{"formula": "In2SeS", "sg": "R3m", "xc": "rev-vdW-DF2", "bulk modulus [GPa]": 27}
{"formula": "B1 BaTe", "case": "+2% equibiaxial strain in (110), other strain components zero", "xc": "DFT (LDA)", "remark": "doubtful", "mean electron effective mass [electron masses]": 0.35}
{"formula": "MgAg", "sg": "No. 166", "xc": "DFT-PBEsol", "bulk modulus [GPa]": 73, "expt.": "MgAg (Pm-3m): bulk modulus 66 GPa"}
{"formula": "ScInN2", "sg": "P3m1", "case": "+2.4% biaxial strain in the (0001) plane", "xc": "DFT-PBEsol", "shear modulus (Hill average) [GPa]": 35.72, "Young's modulus (Hill average) [GPa]": 96.07, "elastic constant C11 [GPa]": 215.1, "elastic constant C12 [GPa]": 118.4, "elastic constant C13 [GPa]": 106.1}
{"formula": "hexagonal close-packed Zr", "case": "pressurized to 6 GPa", "xc": "DFT-PBEsol", "lattice constant a [Å]": 3.114, "lattice constant c [Å]": 5.055, "density [g/cm³]": 7.138, "mean distance to the nearest neighbour [Å]": 3.101, "shortest distance from Zr to its first shell of neighbours [Å]": 3.101, "longest distance from Zr to its first shell of neighbours [Å]": 3.114, "expt.": "Zr (P63/mmc) at ambient pressure: a = 3.231, c = 5.148 Å, density 6520 kg/m³, or 6.52 g/cm³ (standard conditions)"}
{"formula": "Ta2Ag", "sg": "No. 164", "xc": "DFT-PBEsol", "resistivity times mean free path, ρλ (mean over directions) [10⁻¹⁶ Ω m²]": 8.801, "resistivity times mean free path, ρλ (in the basal plane) [10⁻¹⁶ Ω m²]": 14.95, "resistivity times mean free path, ρλ (along c) [10⁻¹⁶ Ω m²]": 4.829, "Poisson's ratio (Hill average)": 0.371, "longitudinal speed of sound in a polycrystal [km/s]": 4.066, "transverse speed of sound in a polycrystal [km/s]": 1.843}
{"formula": "HfWSi", "sg": "No. 156", "xc": "DFT (r2SCAN)", "elastic constant C13 [GPa]": 140.9, "elastic constant C33 [GPa]": 259.6, "elastic constant C44 [GPa]": 88.95, "Poisson's ratio (Hill average)": 0.402, "longitudinal speed of sound in a polycrystal [km/s]": 4.120, "transverse speed of sound in a polycrystal [km/s]": 1.665}
{"formula": "Si3HfCN3", "sg": "P4mm", "xc": "DFT (r2SCAN)", "remark": "doubtful: it includes the strain energy of another functional's geometry", "formation energy [eV per atom]": -0.41}
{"formula": "rock-salt CaSe", "sg": "Fm-3m", "case": "-1.2% biaxial strain in the (001) plane", "xc": "GW (G0W0@PBE)", "calculated band gap [eV]": 3.49, "expt.": "unstrained CaSe (NaCl structure, Fm-3m): band gap 3.85 eV (2 K, indirect, X-Gamma)"}
{"formula": "TaN", "sg": "No. 189", "xc": "WC", "remark": "doubtful", "density of states within about 0.2 eV of the Fermi level [states/eV per atom]": 0.096}
{"formula": "zinc-blende BeSe", "sg": "No. 216", "case": "biaxially strained by -0.75% in the (001) plane", "xc": "AM05", "hole mass (harmonic mean over directions) [m_e]": 0.354}
{"formula": "Nb2CSn", "sg": "No. 194", "case": "same cell size and shape as Nb2CAs", "xc": "DFT-PBE", "calculated band gap [eV]": 0.00, "expt.": "unstrained Nb2CSn (P63/mmc): band gap 0 eV (a metal, no gap)"}
{"formula": "YAlN2", "sg": "No. 156", "case": "+2% equibiaxial strain in (0001), other strain components zero", "xc": "DFT-PBEsol", "calculated smallest direct gap [eV]": 2.067}
{"formula": "In", "sg": "I4/mmm", "xc": "DFT (r2SCAN)", "resistivity at 300 K [μΩ cm]": 10.3, "expt.": "resistivity 8.37 μΩ cm (face-centered tetragonal, 273 K)"}
{"formula": "NbTaMo", "sg": "No. 107", "case": "same cell size and shape as NbWMo", "xc": "DFT (r2SCAN)", "density of states within about 0.2 eV of the Fermi level [states/eV per atom]": 0.833, "mean Fermi velocity [10⁵ m/s]": 5.490}
{"formula": "zinc-blende ZnSe", "sg": "F-43m", "case": "+1.5% biaxial strain in the (001) plane", "xc": "r2SCAN+D3(BJ)", "volume [Å³ per atom]": 22.7, "expt.": "unstrained ZnSe (F-43m): volume 22.76 Å³/atom (diffraction)"}
{"formula": "dolomite CaMgC2O6", "sg": "No. 148", "case": "biaxially strained by -2% in the (0001) plane", "xc": "DFT-PBEsol", "volume [Å³ per atom]": 10.4, "expt.": "unstrained CaMgC2O6 (R-3): volume 10.71 Å³/atom (diffraction)"}
{"formula": "Ti2CuAl", "sg": "P4/mmm", "xc": "DFT-PBEsol", "formation energy [eV per atom]": -0.26}
{"formula": "LiHF2", "sg": "R-3m", "xc": "DFT-PBEsol", "formation energy [eV per atom]": -2.38, "expt.": "formation enthalpy -938.05 kJ/mol"}
{"formula": "GaInN2", "sg": "P3m1", "xc": "DFT-PBEsol", "volume [Å³ per atom]": 13.4}
{"formula": "MgO", "case": "biaxially strained by -1.2% in the (001) plane", "xc": "WC", "calculated smallest direct gap [eV]": 4.797, "expt.": "unstrained MgO (rock-salt, Fm-3m): band gap 7.8 eV (approximate)"}
{"formula": "rock-salt SrTe", "xc": "GLLB-SC", "calculated smallest direct gap [eV]": 4.047, "expt.": "smallest direct gap 3.6 eV (optical spectroscopy)"}
{"formula": "CaCd2P2", "sg": "No. 164", "xc": "PET-MAD-S 1.6 (machine-learned potential)", "volume [Å³ per atom]": 22.4, "expt.": "volume 22.28 Å³/atom (diffraction)"}
{"formula": "rock-salt RbF", "sg": "No. 225", "case": "pressurized to 3 GPa", "xc": "DFT-PBE", "shear modulus (Hill average) [GPa]": 15.64, "Young's modulus (Hill average) [GPa]": 41.41, "elastic constant C11 [GPa]": 82.05, "elastic constant C12 [GPa]": 17.88, "elastic constant C44 [GPa]": 9.23, "expt.": "RbF (Fm-3m) at ambient pressure: shear modulus 12.7 GPa, C12 14 GPa (295 K); RbF (NaCl structure, Fm-3m) at ambient pressure: Young's modulus 33.35 GPa (polycrystal, 298 K, Voigt-Reuss-Hill average of single-crystal constants, from single-crystal elastic constants); RbF (NaCl type, Fm-3m) at ambient pressure: C11 55.09 GPa (single crystal, 300 K), C44 9.3 GPa (single crystal, 298 K)"}
{"formula": "defect chalcopyrite HgAl2S4", "xc": "PBEsol+D3(BJ)", "calculated smallest direct gap [eV]": 2.487}
{"formula": "zinc-blende BP", "sg": "No. 216", "xc": "HSE06@PBE", "calculated smallest direct gap [eV]": 4.323, "expt.": "BP (F-43m): smallest direct gap 4.25 eV (film, photo- and electroreflectance)"}
{"formula": "AlGaN2", "sg": "No. 166", "xc": "LAK", "calculated band gap [eV]": 3.39}
{"formula": "TaTiMo", "sg": "No. 107", "xc": "SevenNet-0 (machine-learned potential)", "elastic constant C44 [GPa]": 25.67, "Poisson's ratio (Hill average)": 0.422, "longitudinal speed of sound in a polycrystal [km/s]": 4.674, "transverse speed of sound in a polycrystal [km/s]": 1.717, "elastic Debye temperature [K]": 226.8}
{"formula": "NaCl-type CsF", "case": "pressurized to 2 GPa", "xc": "DFT-PBEsol", "bulk modulus [GPa]": 36, "expt.": "CsF (Fm-3m) at ambient pressure: bulk modulus 25 GPa (295 K, average of room-temperature measurements in Landolt-Börnstein)"}
{"formula": "TaMo3", "sg": "No. 123", "case": "same cell size and shape as WMo3", "xc": "DFT-PBE", "mean Fermi velocity [10⁵ m/s]": 6.719}
{"formula": "zinc-blende GaAs", "sg": "F-43m", "case": "at 2 GPa", "xc": "GW (G0W0@PBEsol)", "calculated smallest direct gap [eV]": 1.553, "expt.": "GaAs (zincblende, F-43m) at ambient pressure: band gap 1.43 eV"}
{"formula": "AlB2-type YB2", "sg": "P6/mmm", "case": "-1% uniaxial strain along [11-20]", "xc": "DFT (r2SCAN)", "lowest optical phonon at the zone centre (negative if imaginary) [cm⁻¹]": 351.7, "electron-phonon coupling constant λ": 0.415, "electrons' mean free path at 300 K [nm]": 9.841}